| compound | symmetry | case | functional | volume [Å³/atom] | measured |
|---|---|---|---|---|---|
| monoclinic ordered Ga0.25In0.75P | Cm, no. 8 | - | GGA-PBEsol | 23.9 | - |
| orthorhombic MnY2BaO5 | Immm, no. 71 | -1.6% uniaxial strain along [100] | PET-OMat-S (machine-learned potential) | 14.6 | - |
| YSc2In2N5 | Imm2 | - | GGA-PBE | 12.9 | - |
| trigonal SnGe2Se3 | P-3m1, no. 164 | +1% biaxial strain in the (0001) plane | GGA-PBEsol | 23.3 | - |
| B8 MgTe | - | +1% biaxial strain in the (10-10) plane | BLYP | 28.8 | unstrained MgTe (P63mc): volume 33.00 Å³/atom (diffraction) |
| ScAlO3 | R3c | - | rigid-ion Morse (force field) | 10.0 | ScAlO3 (Pnma): volume 9.30 Å³/atom (293 K, diffraction) |
| tetragonal SiO2 | I4/mmm, no. 139 | at 6 GPa | GGA-PBEsol | 16.9 | SiO2 (P3221) at ambient pressure: volume 12.56 Å³/atom (diffraction) |
| cubic CaB6 | Pm-3m, no. 221 | - | r²SCAN | 10.1 | volume 10.21 Å³/atom (diffraction) |
| cubic GeTe | Fm-3m, no. 225 | - | r²SCAN | 26.4 | volume 27.16 Å³/atom (diffraction) |
| trigonal VAlC2 | P3m1, no. 156 | -1% uniaxial strain along [0001] | PET-OMat-S (machine-learned potential) | 10.7 | - |
| tetragonal TiPbO3 | - | - | GGA-PBE | 14.0 | volume 12.67 Å³/atom (158 K, diffraction) |
| tetragonal WPbBa2O6 | I4/m, no. 87 | - | GGA-PBEsol | 15.8 | - |
| monoclinic Sc3BN4 | Pm, no. 6 | at 6 GPa | GGA-PBEsol | 11.4 | - |
| BeGeBi2 | R3m | - | DFT-LDA | 26.7 | - |
| tetragonal Ga2LuLaO6 | I-42m, no. 121 | - | r²SCAN | 11.2 | - |
| wurtzite CuI | - | - | PET-OMAD-S (machine-learned potential) | 26.4 | volume 28.51 Å³/atom (diffraction) |